Calculated properties

crystal & space group & system & functional & theoretical energy band gap [eV] & measured \\
\hline
In2Na2GeSe6 & Cc & geometry: r2SCAN-rVV10 & LC-ωPBE & 7.07 & band gap 2.47 eV (powder, UV-vis-NIR diffuse reflectance) \\
AgPd(IO3)3 & P-1 & on the r2SCAN structure & G0W0 from r2SCAN, plus r2SCAN's shift by spin-orbit coupling & 3.43 & - \\
chalcopyrite copper thiogallate & I-42d & based on the r2SCAN crystal structure & DD-RSH-CAM with spin-orbit coupling & 2.76 & band gap 2.5 eV (chalcopyrite) \\
Bi3(TeO6)(BO3) & P63 & on the r2SCAN structure & HISS & 4.61 & - \\
chalcopyrite cadmium germanium diarsenide & I-42d & geometry: r2SCAN-rVV10 & LC-ωPBE & 4.66 & band gap 0.53 eV \\
CaWO4 & I41/a & on the r2SCAN structure & G0W0 from r2SCAN & 6.65 & - \\
BiMn2O5 & Pbam & - & HSEsol & 2.88 & band gap 1.2 eV (approximate value) \\
Th2Se5 & Pbcn & - & r2SCAN+rVV10, corrected for spin-orbit coupling & 0.96 & - \\